Calculated properties

Compound	Space group	Functional	Mean atomic volume [Å³ per atom]	experiment
NaGaSiF6	P312	DFT-r2SCAN	15	-
C6H18Cl2N2O4	P1	r²SCAN+rVV10	9	volume 9.15 Å³/atom (100 K, diffraction)